Simulation summary

With PBE+D3(BJ), we obtain for a sheet of GaTe (+0.75% biaxial strain in its plane) an orientationally averaged effective hole mass (harmonic average) of 1.864 m₀, an energy difference ΔE with respect to the unstrained lattice of 0.891 meV atom⁻¹ and a mean normal membrane stress (tension positive) of 0.537 N/m. With r²SCAN+D3(BJ), we obtain for an ultrathin sheet of Bi2InSbTe6 (remark: doubtful: it includes the strain energy of another functional's geometry) a heat of formation of -0.19 eV per atom. With PET-OMat-S (machine-learned potential), we obtain for Ti4WCN4 in P3m1 a V/N of 10.1 Å3/atom. Calculations on Y3TaO7 in C2221 (+2% uniaxial strain along [010]) with PBEsol yield a largest Ta–ligand distance in the first coordination shell of 2.029 angstrom and a mean ε_trans of -0.510 %. Calculations on LaY5Al2O12 in Cm (+2.25% shear strain between [001] and [010]) with HSE06@PBE yield a calculated Eg of 6.09 eV. With LDA, we obtain for Ga5AlPAs5 in Pm a calculated lowest direct band-gap energy E_dir of 0.391 eV. Calculations on cristobalite-like GeSe2 in I-42d (-2.4% uniaxial strain along [100]) with HSE06 yield a calculated lowest direct band-gap energy E_dir of 2.429 eV. Experimentally, unstrained GeSe2 (P21/c) has a band gap of 2.74 eV (at an unstated temperature). Calculations on Fe4C in P-43m (in the Fe4N lattice) with PBE yield a mean nearest-neighbor separation of 1.797 angstrom and a mean distance between the carbon site and the 4 closest atoms of 1.797 angstrom. With PET-OMat-S (machine-learned potential), we obtain for RuCoNiGe6 in Imm2 a bulk modulus of 117 GPa. Calculations on Gd2Au2GaAs in P-6m2 with r2SCAN yield a magnetic moment of 2.40 μ_B/atom. With PET-OMat-S (machine-learned potential), we obtain for antifluorite Mg2Pb (at 6 GPa) a V/N of 24.1 Å3/atom. In the lab, Mg2Pb (Fm-3m) at ambient pressure shows a volume of 26.38 Å³/atom (293 K, diffraction). Calculations on Pb2TiNbO6 in P4/mmm with LAK (remark: doubtful) yield a highest spin magnetic moment among all atomic sites of 0.412 Bohr magnetons. Calculations on Mg2Zn5O7 in R3m (at 12 GPa) with LDA yield a V/N of 10.8 Å3/atom. Calculations on La4PdNiO8 in C2/m with HSE06 (remark: not the ground state) yield a highest spin magnetic moment among all atomic sites of 1.665 Bohr magnetons. With WC, we obtain for NbSiC2 in P63mc a heat of formation of 0.12 eV per atom. Calculations on FeCoMnNi in Pmmm with PW91 yield a mean density of states in a window of roughly ±0.2 eV centred on EF of 1.323 states/eV per atom, a mean carrier speed at the Fermi energy of 2.577 10⁵ m/s, a spin polarization near EF of 36.58 % and a highest spin magnetic moment among all atomic sites of 1.818 Bohr magnetons. With rev-vdW-DF2, we obtain for WReS4 in P-6m2 a V/N of 17.8 Å3/atom. Calculations on Cd4S2SeTe in R3m ((0001)-plane biaxial strain: +2%, cell clamped out of plane) with Stillinger-Weber (force field) yield an energy difference ΔE with respect to the unstrained lattice of 8.527 meV atom⁻¹ and a mean in-plane stress σ∥ (positive = tensile) of 2.365 GPa. With revPBE, we obtain for GeSi3 in P-3m1 a V/N of 21.6 Å3/atom. With PBE, we obtain for AlZn in P4/mmm a heat of formation of 0.09 eV per atom. Calculations on Zr4CN3 in Pmmm (at 3 GPa) with r2SCAN yield a mean density of states in a window of roughly ±0.4 eV centred on EF of 0.288 states/eV per atom. Calculations on Ba4AlSn3 in Pmm2 (+2.4% biaxial strain parallel to (001)) with RPBE yield a V/N of 42.6 Å3/atom. Calculations on B1 LaSb with PBEsol yield a mean carrier speed at the Fermi energy of 5.173 10⁵ m/s. Calculations on cubic diamond (C) (+1% biaxial strain parallel to (111)) with non-SCC DFTB (tight binding) yield a calculated lowest direct band-gap energy E_dir of 7.488 eV. Experiment gives unstrained C (diamond, Fd-3m) a smallest direct gap of 7.02 eV (single crystal, 295 K, type IIb, optical). With r2SCAN, we obtain for Ca2MgOsO6 in Fm-3m (remark: doubtful: it includes the strain energy of another functional's geometry) a heat of formation of -2.39 eV per atom. With LDA, we obtain for Cu3GeO4 in Cm (at 3 GPa) a calculated Eg of 0.00 eV. With PBEsol, we obtain for orthorhombic MgGeN2 in Pna21 (-0.75% biaxial strain in the (001) plane) a V/N of 11.7 Å3/atom. With PBE, we obtain for Pb2Nb2O7 pyrochlore a heat of formation of -2.16 eV per atom. With PBE, we obtain for TiWAlC in P-6m2 (ordered P-6m2 structure with 0% unlike-atom pairs) (remark: doubtful: it includes the strain energy of another functional's geometry) a heat of formation of -0.38 eV per atom. With PBEsol, we obtain for Hg2STe in P3m1 (+0.5% biaxial strain parallel to (0001)) a lattice constant a of 4.403 angstrom, a unit cell dimension c of 7.181 angstrom, a volumetric mass density of 7.725 g cm⁻³, a mean nearest-neighbor separation of 2.623 angstrom, a minimum first-shell distance around Te of 2.776 angstrom and a largest Te–ligand distance in the first coordination shell of 2.821 angstrom. Calculations on LaSi2NbO8 in I-4m2 with MACE-MPA-0 (machine-learned potential) yield a heat of formation of -2.92 eV per atom. Calculations on ZrSi5Ge5C in Cm with revPBE yield a V/N of 21.0 Å3/atom.